C49H26 (P1): theory against experiment

Volume: calculated: r2SCAN+rVV10 9.89 Å³/atom | lab: 10.42 Å³/atom (120 K, diffraction)